First-principles data

| formula | space group | system | functional | remark | result | observed |
|---|---|---|---|---|---|---|
| MgPtNiAl | F-43m | - | LAK | - | atomic volume 14.0 Å³/atom | - |
| rhombohedral KHBr$_{2}$ | R-3m | - | SevenNet-0 (machine-learned potential) | - | C$_{44}$ 1.42 GPa; Poisson's ratio (Hill) 0.401; isotropic aggregate V$_{P}$ 2.120 km s⁻¹; transverse acoustic velocity v$_{T}$ in polycrystalline form 0.862 km s⁻¹; Debye characteristic temperature from elastic data 87.02 K | - |
| Hf2TiCN2 | Imm2 | - | DFT (PBEsol) | - | heat of formation -1.61 eV atom⁻¹ | - |
| monoclinic Ge$_{2}$BiSbTe$_{5}$ | Cm | - | DFT (LDA) | - | heat of formation -0.07 eV atom⁻¹ | - |
| ZrTaSi | P-62m | - | MACE-MPA-0 (machine-learned potential) | - | bulk modulus B$_{0}$ 179 GPa | - |
| Ni4ZnSb | C2/m | - | hybrid DFT (HSE06) | - | lowest q = 0 optical phonon frequency ν$_{opt}$ (minus sign if imaginary) 46.63 1/cm | - |
| cubic ScTiFe$_{4}$ | F-43m | - | DFT (r2SCAN) | doubtful | net spin moment 1.13 Bohr magnetons per atom | - |
| trigonal NaCaScF$_{6}$ | P3 | - | SevenNet-0 (machine-learned potential) | - | C$_{44}$ 45.65 GPa; Poisson's ratio (Hill) 0.287; isotropic aggregate V$_{P}$ 6.425 km s⁻¹; transverse acoustic velocity v$_{T}$ in polycrystalline form 3.514 km s⁻¹; Debye characteristic temperature from elastic data 513.7 K | - |
| trigonal PtPd$_{2}$ | P-3m1 | biaxially strained by +3% in the (0001) plane | DFT (PBEsol) | without LO-TO splitting | highest optical phonon frequency at Γ 208 1/cm | - |
| rhombohedral Ca$_{4}$N$_{2}$ClI | R-3m | biaxially strained by +2.4% in the (11-20) plane | GAM | - | atomic volume 22.7 Å³/atom | - |
| rhombohedral ScInN$_{2}$ | R-3m | - | DFT (PBEsol) | - | C$_{13}$ 100.7 GPa; C$_{33}$ 374.2 GPa; C$_{44}$ 103.9 GPa; Poisson's ratio (Hill) 0.244; isotropic aggregate V$_{P}$ 7.381 km s⁻¹; transverse acoustic velocity v$_{T}$ in polycrystalline form 4.295 km s⁻¹ | - |
| Zr3IrNi2Zn3 | P-62m | - | MACE-MPA-0 (machine-learned potential) | - | C$_{44}$ 64.19 GPa; Poisson's ratio (Hill) 0.350; isotropic aggregate V$_{P}$ 4.733 km s⁻¹; transverse acoustic velocity v$_{T}$ in polycrystalline form 2.271 km s⁻¹; Debye characteristic temperature from elastic data 299.4 K | - |
| hexagonal YSi$_{2}$ | - | uniaxial [0001] strain of +1.6% | DFT (r2SCAN) | - | atomic volume 19.3 Å³/atom | unstrained YSi2 (P6/mmm): volume = 17.53 Å³/atom (diffraction) |
| orthorhombic PbCdTe$_{2}$ | Pmc2$_{1}$ | - | DFT (PBEsol) | - | static ε$_{r}$ 13.4 | - |
| orthorhombic MgSiAsP | I2$_{1}$2$_{1}$2$_{1}$ | - | DFT (PBEsol) | - | atomic volume 22.0 Å³/atom | - |
| β-cristobalite SiO$_{2}$ | I-42d | biaxially strained by +0.8% in the (001) plane | non-SCC DFTB (tight binding) | - | strain energy per atom 0.221 meV per atom; average of the two in-plane principal stresses (tension taken as positive) 0.314 GPa | - |
| cubic NiSi$_{2}$ | Fm-3m | biaxially strained by +2% in the (001) plane | DFT (PBEsol) | - | atomic volume 13.2 Å³/atom | unstrained NiSi2 (Fm-3m): volume = 13.17 Å³/atom (diffraction) |
| trigonal TiSi$_{5}$C$_{6}$ | P3m1 | - | DFT (r2SCAN) | - | hole conductivity effective mass (directional harmonic mean) 0.843 m_e | - |
| monoclinic SrMg$_{3}$SnN$_{4}$ | Cm | (001) biaxial strain, ε$_{∥}$ = +2.25%, ε$_{⊥}$ = 0 | DFT (PBEsol) | - | strain energy per atom 9.555 meV per atom; average of the two in-plane principal stresses (tension taken as positive) 4.572 GPa | - |
| rhombohedral Mn$_{3}$Pt | R-3m | - | DFT (PBEsol) | - | atomic volume 11.6 Å³/atom | Mn3Pt (Pm-3m): volume = 14.08 Å³/atom (diffraction) |
| tetragonal TiVN | P4/nmm | - | DFT (r2SCAN) | - | electronic DOS in a window of about ±0.2 eV centered on the Fermi energy 0.449 states/eV per atom; unscreened plasma energy averaged over polarisation directions 4.832 eV; ab-plane unscreened plasma frequency 5.233 eV; ħω_p,c 3.907 eV; orientation-averaged ρλ product 11.06 10⁻¹⁶ Ω m²; ρλ figure of merit for basal-plane transport 9.425 10⁻¹⁶ Ω m² | - |
| triclinic CsVOBrCl$_{3}$ | P1 | biaxially strained by +1% in the (100) plane | DFT (r2SCAN) | - | calculated E$_{g}$ 1.20 eV | - |
| monoclinic In$_{3}$GaSb$_{4}$ | Pm | - | DFT (r2SCAN) | - | calculated E$_{g}$ 0.00 eV | - |
| LaZrTaO6 | P-31c | - | evGW@r2SCAN | - | calculated direct gap E$_{g}$,dir 7.276 eV | - |